Computed values

SnTi4GeAs2Te4 in I-42m, no. 121 by GAM → calculated energy band gap 0.00 eV
Hg2Cd4Se2TeS3 in C2, no. 5, pressure: 6 GPa by DSH+SOC → calculated energy band gap 1.43 eV
Ga3AgLa2 in P3m1, no. 156 by DFT (PBEsol) → calculated energy band gap 0.00 eV
1T-vanadium diselenide, +2% [0001] uniaxial strain, lateral dimensions fixed by DFT-LDA → calculated energy band gap 0.00 eV
PbHfO3 in C2/m by HSE06 hybrid DFT → calculated energy band gap 3.20 eV; vs measured: PbHfO3 (perovskite, Pbam): band gap = 3.4 eV (optical measurement)
CrZnF6 in R-3, no. 148, +2.4% [0001] uniaxial strain, lateral dimensions fixed by HSE06 hybrid DFT → calculated energy band gap 3.16 eV
Al2Ga3P3As2 in Imm2, no. 44 by DFT (PBEsol) → calculated energy band gap 1.24 eV
In2TaNbO8 in P2, -1.5% biaxial strain in the (010) plane by HSE06 hybrid DFT → calculated energy band gap 5.07 eV
NaH2N in P21/m by TPSSh → calculated energy band gap 3.07 eV
Ga3Al3InP4Sb3 in Cm, no. 8, (001) in-plane biaxial strain of -3% by optB88-vdW → calculated energy band gap 0.31 eV
Al3InPSb3 in Pmm2, no. 25 by r2SCANh → calculated energy band gap 1.28 eV
K2InCl5 in C2, on the lattice of K2InBr5 by DFT (PBEsol) → calculated energy band gap 3.57 eV
InCu4Au in P3m1, no. 156 by HSE06 hybrid DFT → calculated energy band gap 0.00 eV
Ge2As2Te5 in P-3m1, no. 164 by B1WC → calculated energy band gap 0.83 eV
LaPdGeC in P4/nmm by DFT (PBEsol) → calculated energy band gap 0.00 eV
nickel nitride (Ni3N) in P6322, no. 182 by v2-sregTM → calculated energy band gap 0.00 eV
Li2CdSnBr6 in R3 by M06-SX → calculated energy band gap 3.66 eV
chalcopyrite zinc germanium arsenide, uniaxially strained by -3% along [100] by DD-r2SCANH → calculated energy band gap 0.87 eV; vs measured: unstrained ZnGeAs2 (chalcopyrite, I-42d): band gap = 1.15 eV (at Γ)
LaCaSi2 in Cmcm, no. 63, at the lattice parameters of BaLaSi2 by r2SCAN meta-GGA → calculated energy band gap 0.00 eV
CsKH4N2 in Pm by HSE12 → calculated energy band gap 3.60 eV
Be2Sn2P3Bi in C2, no. 5 by HSE06 hybrid DFT → calculated energy band gap 0.69 eV
Mg3CdSeTe3 in Amm2, no. 38 by HSE03 → calculated energy band gap 2.01 eV
KBiTi2O6 in P4mm by DFT (PBEsol) → calculated energy band gap 2.36 eV; vs measured: K0.5Bi0.5TiO3 (alloy, P4mm): optical gap = 3.01 eV (ceramic, direct, (αhν)^2 plot, UV-visible Tauc plot)
α-tellurium dioxide in P41212, no. 92, +2.4% [100] uniaxial strain, lateral dimensions fixed by HSE06 hybrid DFT → calculated energy band gap 4.11 eV; vs measured: unstrained TeO2 (α, P41212): optical gap = 3.75 eV
WMoTe3Se in Cm by optB88-vdW → calculated energy band gap 0.52 eV
BiSeO in I4/mmm, no. 139 by HSE06 hybrid DFT → calculated energy band gap 1.04 eV
SrBi2O6 in P-31m by PBE0 → calculated energy band gap 3.48 eV; vs measured: optical gap = 2.0 eV (diffuse reflectance)
YNaSeTe in R3m, no. 160 by r2SCAN meta-GGA → calculated energy band gap 1.65 eV
PbRhTiLi in F-43m, no. 216, +1% [001] uniaxial strain, lateral dimensions fixed by PBEsol+DMFT → calculated energy band gap 0.86 eV
AlCu2 in Fm-3m, no. 225 by HSE06 hybrid DFT → calculated energy band gap 0.00 eV
Sn2Co2Ba in I4/mmm, no. 139 by vdW-DF-cx → calculated energy band gap 0.00 eV
B3 beryllium selenide, (111) in-plane biaxial strain of -2.4% by GW (G0W0@HSE06) → calculated energy band gap 3.93 eV; vs measured: unstrained BeSe (adamantine, F-43m): band gap = 4.3 eV (300 K)